Task: estimate the PET-OMat-S (machine-learned potential) result for As3Cs2Mg2P3Zn6 (space group Fmm2, No. 42) (Fmm2 configuration, 47% heteroatomic pairs).
Answer: mean atomic volume 24.0 Å3/atom

Task: estimate the TASK result for Hg4Mg4S7Se (space group P3m1, No. 156).
Answer: computed E_gap 1.49 eV

Measurements on Ag3Al2La (P6/mmm) find a volume of 20.21 Å³/atom (diffraction).
Q: What does DFT (r2SCAN) give for Ag3Al2La (space group P6/mmm, No. 191)?
A: The mean atomic volume is 20.2 Å3/atom.

Task: estimate the WC result for LiBa2RuO6 (space group Fm-3m).
Answer: DOS near E_F (about ±0.2 eV) 0.542 states/eV per atom

Q: What does DFT-PBEsol give for As4LaSc3 (space group Cmmm, No. 65)?
A: The DOS near E_F (about ±0.2 eV) is 0.141 states/eV per atom.

Q: What does r²SCAN-L give for VFeNi4 (space group Cmmm) (remark: doubtful)?
A: The DOS near E_F (about ±0.4 eV) is 0.995 states/eV per atom and the highest spin moment of any atom is 2.090 Bohr magnetons.

Q: What does PET-OMat-S (machine-learned potential) give for Mo2O8TiW (space group Cm, No. 8)?
A: The incompressibility is 151 GPa.

Task: estimate the DFT (LDA) result for CClN (space group I4mm).
Answer: wavenumber of the lowest-lying optical phonon at the Brillouin zone centre (negative if imaginary) 141.5 1/cm